## CdS (R3m, no. 160), P = 1.5 GPa
r2SCANh results
calculated min. direct gap: 2.239 eV
experimental value: CdS (hexagonal, P63mc) at ambient pressure: band gap 2.42 eV

## Fe₄IrTi (F-43m, no. 216), +1.2% [001] uniaxial strain
MACE-MPA-0 (machine-learned potential) results
energy difference ΔE with respect to the unstrained lattice: 1.146 meV atom⁻¹
uniaxial stress (+ tensile, − compressive): 2.392 GPa

## AlNbRu₂ (P4/mmm, no. 123), -1% biaxial strain parallel to (100)
r²SCAN results
volume per atom: 14.4 Å^3/atom
experimental value: unstrained AlNbRu2 (Fm-3m): volume 14.43 Å³/atom (diffraction)

## OTi₃ (R32, no. 155), P = 2 GPa
GGA-PBEsol results
DOS near E_F (about ±0.4 eV): 0.715 states/eV per atom

## AgMnNaTe₂ (Cm, no. 8), P = 1.5 GPa
HSE results
largest single-site spin moment (m_max): 4.446 μB

## Bi₂Fe (I4/mcm, no. 140), magnetic ordering: 90° spiral
GGA-PBEsol results
DOS near E_F (about ±0.4 eV): 1.077 states/eV per atom
largest single-site spin moment (m_max): 2.315 μB

## GeS₄Sc₅ (I4/m, no. 87)
revTPSS results
enthalpy of formation: -1.80 eV per atom

## FeMn₆Pd (Pmm2, no. 25)
MACE-MPA-0 (machine-learned potential) results
enthalpy of formation: 0.06 eV per atom

## In₄Pd (I4₁/a, no. 88)
PET-OMat-S (machine-learned potential) results
K_0: 45 GPa

## Ge₅Se₆ (R-3m, no. 166)
rev-vdW-DF2 results
volume per atom: 22.6 Å^3/atom

## CdHg₅SSe₅ (P3m1, no. 156)
Stillinger-Weber (force field) results
remark: without LO-TO splitting
highest optical phonon frequency at Γ: 351 1/cm

## MoS₂ (P-6m2, no. 187), +3% biaxial strain parallel to (0001)
HSE06+D3 results
out-of-plane strain normal to (0001): -0.960 %

## Ir₇Ti (Fm-3m, no. 225)
GFN1-xTB (tight binding) results
longitudinal sound velocity v_l (polycrystalline): 4.322 km s⁻¹
transverse acoustic velocity v_T in polycrystalline form: 2.561 km s⁻¹
θ_D from the mean sound velocity: 342.8 K

## Ag₂CoCu₂ (I4/mmm, no. 139), -1% biaxial strain parallel to (001)
DFT-LDA results
remark: doubtful
magneto-crystalline anisotropy energy per atom (positive values indicate an easy axis): 0.045 meV atom⁻¹
magnetocrystalline anisotropy energy density (positive for an easy axis): 0.565 MJ/m³

## AlGa₂N₄Y (C2/m, no. 12)
r²SCAN results
mass density: 5.944 g cm⁻³
mean nearest-neighbour distance: 2.065 Å
lattice parameter along the a axis: 10.02 Å
b-axis length: 3.068 Å
c-axis length: 5.705 Å
conventional unit-cell parameter β: 97.23 degrees

## Al₄In₂P₅Sb (P3m1, no. 156)
TASK results
hole eff. mass (directional harmonic avg.): 0.306 m_0

## Co₂Rh₃V₃ (Immm, no. 71)
r²SCAN results
remark: doubtful: it includes the strain energy of another functional's geometry
enthalpy of formation: -0.24 eV per atom

## V₅W₃ (P4/mmm, no. 123)
DFT-LDA results
DOS near E_F (about ±0.2 eV): 1.120 states/eV per atom

## AgSbSr₂ (Fm-3m, no. 225)
RPA@r2SCAN results
enthalpy of formation: -0.77 eV per atom

## GaIn₆Sr₂ (P-3m1, no. 164), at the lattice parameters of Sr₂In₆Sn
DFT-LDA results
remark: doubtful
DOS near E_F (about ±0.2 eV): 0.405 states/eV per atom

## BiLiO₆Si₂ (R3, no. 146)
GGA-PBEsol results
enthalpy of formation: -2.17 eV per atom

## Al₂Ho (Fd-3m, no. 227)
WC results
remark: not the ground state
DOS near E_F (about ±0.2 eV): 5.437 states/eV per atom
spin polarisation near the Fermi level: -88.54 %
largest single-site spin moment (m_max): 3.591 μB
experimental value: ordered moment 8.6 μB (for Ho, polarized neutron diffraction)

## Cu₄NiSn (C2, no. 5), at the lattice parameters of Cu₄AuSn
HSE12s results
DOS near E_F (about ±0.2 eV): 0.228 states/eV per atom

## PdPt₂Si₂ (P4/mbm, no. 127)
PET-OMat-S (machine-learned potential) results
Voigt–Reuss–Hill shear modulus: 35.80 GPa
VRH Young's modulus: 100.9 GPa
C11: 235.8 GPa
C12: 158.4 GPa
C13: 165.3 GPa
C33: 216.5 GPa